{"compound": "ZnSnO3", "space_group": "C2/m", "method": "MACE-MPA-0 (machine-learned potential)", "volume [Å³/atom]": 13}
{"compound": "NbMo", "space_group": "Cmmm", "system": "neutral Nb-on-Mo antisite, 32-atom cell", "method": "rev-vdW-DF2", "density of states within about 0.4 eV of the Fermi level [states/eV per atom]": 0.703}
{"compound": "Ti2TaNiPd2Ge3", "space_group": "Amm2", "method": "DFT-r2SCAN", "remark": "doubtful: it includes the strain energy of another functional's geometry", "energy of formation [eV/atom]": -0.6}
{"compound": "CdZnS2 (11-20)", "space_group": "R3m", "system": "8.0 Å slab", "method": "DFT-PBE", "calculated smallest direct gap [eV]": 1.938}
{"compound": "stishovite (SiO2)", "space_group": "P42/mnm", "system": "substitutional N on the O site, substitution level 1/16", "method": "DFT-PBEsol", "substitution energy [eV]": 4.6}
{"compound": "BiPO4", "space_group": "Cmcm", "method": "DFT-r2SCAN", "lattice constant a [Å]": 6.993, "lattice constant b [Å]": 6.386, "lattice constant c [Å]": 7.185, "density [g/cm³]": 6.292, "mean distance to the nearest neighbour [Å]": 1.681, "shortest distance between two atoms [Å]": 1.531, "experimental value": "BiPO4 (P21/m): density = 6.323 g/cm³"}
{"compound": "Li4AgInSn2", "space_group": "R-3m", "system": "substitutional Pb on the Ag site, substitution level 1/4", "method": "DFT-PBE", "density of states within about 0.4 eV of the Fermi level [states/eV per atom]": 0.306}
{"compound": "Pb2SnTiO6", "space_group": "P4mm", "system": "neutral Pb-on-Sn antisite, 40-atom cell, from the pure elements", "method": "DFT-PBEsol", "defect formation energy [eV]": 2.9}
{"compound": "Hg2GeO4", "space_group": "Fddd", "system": "2D sheet, 2 layers thick", "method": "PBE+D3(BJ)", "electron affinity [eV]": 4.5}
{"compound": "rutile TiO2 (100)", "system": "9.2 Å slab", "method": "DFT-PBEsol", "electron affinity [eV]": 5.3, "experimental value": "TiO2 (rutile, P42/mnm): electron affinity = 4 eV (single crystal, derived from Au barrier height, assuming effective mass 9 m0, Au Schottky barrier)"}
{"compound": "Ti2Cd (110)", "space_group": "I4/mmm", "system": "6.1 Å slab", "method": "DFT-PBE", "density of states within about 0.2 eV of the Fermi level [states/eV per atom]": 1.843}
{"compound": "PdTe2", "space_group": "Pa-3", "system": "neutral Pd monovacancy, 24-atom host supercell, Te-rich regime", "method": "DFT-PBE", "remark": "doubtful", "defect formation energy [eV]": 0.2}
{"compound": "HfZrTi2Ge2Si6", "space_group": "C2", "method": "DFT-PBE", "remark": "doubtful: it includes the strain energy of another functional's geometry", "energy of mixing from HfTiGeSi3 and ZrTiGeSi3 in the C2 structure [meV/atom]": 0.004}
{"compound": "Y2Sc2AlN5", "space_group": "R3m", "system": "substitutional O on the N site (next to 6 Y), substitution level 1/15", "method": "DFT-PBEsol", "calculated gap between filled and empty levels [eV]": 0.000}
{"compound": "InGaS2", "space_group": "P63mc", "system": "2D sheet, 2 layers thick", "method": "DFT (LDA)", "calculated band gap [eV]": 1.4}
{"compound": "HfNiSi2", "space_group": "Pmn21", "system": "(100) surface, 5.8 Å film", "method": "DFT-PBE", "surface energy [J/m2]": 1.4}
{"compound": "TiNi2Al (110)", "space_group": "Fm-3m", "system": "6.3 Å slab", "method": "DFT-PBE", "work function [eV]": 4.2}
{"compound": "Ga2TeS", "space_group": "P-6m2", "system": "neutral antisite Ga on the S sublattice, (0001) biaxial strain ε = +1.5% (indexed on the ordered crystal's axes), 32 atoms per cell", "method": "PBE+D3(BJ)", "remark": "doubtful: the moment doesn't fit the electron count, so bands are partly filled on this k-mesh", "net spin moment of the cell [μB]": 0.777, "largest spin moment on one atom [μB]": 0.103}
{"compound": "CaPbTi2O6", "space_group": "Pmm2", "system": "neutral O vacancy (site 1 of 4), 30-atom cell", "method": "DFT-PBEsol", "largest shift of a host atom [Å]": 0.171}
{"compound": "Zn4SnSiO8", "space_group": "F-43m", "system": "substitutional N on the O site (1-fold site), substitution level 1/32", "method": "DFT-HSE06", "remark": "doubtful", "calculated widest gap near the Fermi level [eV]": 1.521, "calculated gap between filled and empty levels [eV]": 1.521}
{"compound": "GeSiN2O", "space_group": "Cc", "system": "substitutional Al on the Ge site, x_Al = 25%", "method": "DFT (LDA)", "remark": "doubtful: the moment doesn't fit the electron count, so bands are partly filled on this k-mesh", "net spin moment of the cell [μB]": 0.740, "largest spin moment on one atom [μB]": 0.136}
{"compound": "Fe2CoZn", "space_group": "P4/mmm", "system": "substitutional Cr on the Fe site, x_Cr = 25%", "method": "DFT-PBEsol", "density of states within about 0.4 eV of the Fermi level [states/eV per atom]": 1.142, "spin polarisation near the Fermi level [%]": 5.49, "net spin moment of the cell [μB]": 10.18, "largest spin moment on one atom [μB]": 2.427}
{"compound": "graphite (C)", "space_group": "P63/mmc", "system": "2D sheet, 1L", "method": "rev-vdW-DF2", "work function [eV]": 4.4, "experimental value": "C (graphene monolayer, P63/mmc): work function = 4.41 eV (monolayer, UPS)"}
{"compound": "In2AlAs3", "space_group": "P3m1", "system": "substitutional Ge on the As site (site 5 of 6), substitution level 1/24", "method": "r2SCAN+rVV10", "remark": "doubtful: it includes the strain energy of another functional's geometry", "substitution energy [eV]": 1.4}